r²SCAN predicts that a neutral W vacancy defect in ordered W0.25Mo0.75 (Pm-3n) (32-atom cell) has an avg. 1NN radial relaxation around the defect (+ outward, − inward) of -0.040 Å and a maximum displacement of a host atom from its unrelaxed position of 0.040 Å.
PBEsol predicts that a (100)-oriented film of platinum boride PtB (about 8 Å thick, with Pd for the outermost Pt) has a WF of 4.72 eV.
MACE-MPA-0 (machine-learned potential) predicts that a (110)-oriented L21 ScNi2Al surface (8.5 Å film) has a specific surface energy of 1.39 J m-2.
PBEsol predicts that La3Y2Au3 intermetallic (Immm) has a θD^el of 166.8 K.
r²SCAN+SOC predicts that the (110) surface of strontium yttrium selenide SrY4Se5 (C2/m) (7.7 Å film) has an electronic DOS in a window of about ±0.2 eV centered on the Fermi energy of 0.568 states/eV per atom.
HSE06 gives a Pb-for-Sn substitution in zirconium tin carbide Zr5Sn3C (P63/mcm) (1 in 12) an electronic DOS in a window of about ±0.4 eV centered on the Fermi energy of 0.445 states/eV per atom.
BEEF-vdW predicts that the (110) surface of Rh3Cu7 intermetallic (C2/m) (14.1 Å film) (remark: doubtful: it includes the strain energy of another functional's geometry) has a specific surface energy of 1.71 J m-2.
r²SCAN gives the (101) surface of aluminum antimonide AlSb (P42/mnm) (11.3 Å film) a specific surface energy of 0.58 J m-2.
PBEsol gives the tantalum sulfide Ta3S4 (P63/m) an electronic DOS in a window of about ±0.4 eV centered on the Fermi energy of 0.370 states/eV per atom.
HISS predicts that a Pd-for-Rh substitution (next to 5 Rh and 7 Ru) in Ru5Rh7 intermetallic (P2/m) (1 in 14) has an electronic DOS in a window of about ±0.4 eV centered on the Fermi energy of 0.695 states/eV per atom.
HSE12 gives ZnCd4SeSTe3 (Cm) (remark: doubtful: it includes the strain energy of another functional's geometry) an E_mix (ref. ZnCd4Se2Te3 and ZnCd4S2Te3, both Cm) of 4.545 meV atom⁻¹.
LDA gives a neutral I interstitial in TiI2O7 (Cmc21) (40-atom cell) (remark: doubtful) a total magnetization of the cell of 0.000 Bohr magnetons and a largest on-site spin moment of 0.000 Bohr magnetons.
r²SCAN gives the (100) surface of tantalum niobium silicide Ta2NbSi2 (P4/mbm) (10.0 Å film) a calculated VBM–CBM gap of 0.00 eV.
PBEsol predicts that a neutral Cu vacancy defect in Nb2CuC MAX phase (32-atom cell) has an electronic DOS in a window of about ±0.4 eV centered on the Fermi energy of 0.667 states/eV per atom.
r²SCAN gives the calcium aluminum oxide Ca3AlO (Pm-3m) a lattice parameter a of 4.824 Å.
r²SCAN gives a neutral Zn vacancy defect in BaNi3Zn2 intermetallic (P6/mmm) (36-atom cell) an electronic DOS in a window of about ±0.4 eV centered on the Fermi energy of 0.509 states/eV per atom.
r²SCAN+D3(BJ)-ATM predicts that the (0001) surface of Mg3YSc3 intermetallic (P63/m) (7.8 Å film) has a WF of 3.68 eV.
PBEsol gives the (101) surface of Cr2Mn3Al intermetallic (P4/mmm) (10.6 Å film) (remark: doubtful) an electronic DOS in a window of about ±0.2 eV centered on the Fermi energy of 0.878 states/eV per atom, a near-EF spin polarization of -24.88 % and a largest on-site spin moment of 2.999 Bohr magnetons.
HSE06 gives a Si-for-Sb substitution (next to 3 Ga and 1 In) in indium gallium antimonide InGa5Sb6 (P2) (1 in 12) (remark: doubtful: it includes the strain energy of another functional's geometry) a substitution energy of 1.18 eV.
r²SCAN gives neutral antisite Mo on the Nb sublattice (next to 4 Mo and 4 W) in Nb3W2Mo intermetallic (P4mm) (24-atom cell, from the pure elements) an E_f of 0.07 eV.
PBEsol predicts that a Se-for-Ge substitution in phenacite-type Ge3N4 (1 in 18) has a substitution energy of 4.92 eV.
r²SCAN predicts that a neutral Al interstitial in ordered In0.75Al0.25P0.5Sb0.5 (Fmm2) (32-atom cell, from the pure elements) has an E_f of 2.33 eV.
r²SCAN gives the ruthenium nickel silicide RuNiSi (Pnma) an electronic DOS in a window of about ±0.4 eV centered on the Fermi energy of 0.773 states/eV per atom, a VRH shear modulus G of 103.4 GPa, an E_VRH of 273.6 GPa, a ν (Hill average) of 0.324, a polycrystalline P-wave velocity of 6.715 km s⁻¹ and a transverse wave speed cT in a polycrystalline solid of 3.430 km s⁻¹.
HSE06 predicts that neutral antisite Rh on the Au sublattice in SrRhAuGa2 intermetallic (P4/nmm) (30-atom cell, from the pure elements) (remark: doubtful: it includes the strain energy of another functional's geometry) has an E_f of -0.39 eV.
PBEsol gives Co2AgCu intermetallic (R3m) (remark: without LO-TO splitting) a highest phonon wavenumber at q = 0 (without LO–TO splitting) of 305 cm^-1.
HISS predicts that AlB2-type CrB2 has an electronic DOS in a window of about ±0.4 eV centered on the Fermi energy of 0.166 states/eV per atom, a near-EF spin polarization of 9.42 % and a largest on-site spin moment of 2.558 Bohr magnetons. Experiment gives it an ordered moment of 0.5 μB (hexagonal C32 (AlB2-type), single crystal, for Cr, neutron scattering).
LDA gives a (11-20)-oriented ordered Cd0.5Hg0.5S0.25Se0.75 surface (P3m1) (10.7 Å film) an E_vac − E_CBM of 4.76 eV.
r²SCAN gives V substituting for Nb in Nb2Ni9Cu (P4/mmm) (1 in 8) a lattice parameter a of 3.597 Å, a lattice constant c of 10.66 Å, a mean dopant-site bond length (CN = 12) of 2.502 Å and a ΔV/V (per-atom volumes) of -0.846 %.
LDA gives the (100) surface of cesium rubidium osmium oxide CsRbOsO4 (I-4) (16.6 Å film) (remark: doubtful: it includes the strain energy of another functional's geometry) a specific surface energy of 0.18 J m-2.
r²SCAN gives chalcopyrite CuBSe2 (I-42d) a lattice parameter a of 5.291 Å and a lattice constant c of 9.666 Å.
r²SCAN+SOC gives Hf substituting for Zr (site 1 of 2) in Zr3Ti2N5 (C2/m) (1 in 15) an electronic DOS in a window of about ±0.4 eV centered on the Fermi energy of 0.372 states/eV per atom.
LDA predicts that a Hg-for-Zn substitution (site 1 of 2) in ordered Mg0.4Cd0.2Zn0.4O (Imm2) (1 in 10) has a calculated largest energy gap near the Fermi level of 0.912 eV and a calculated energy separation between the highest filled and lowest empty states of 0.912 eV.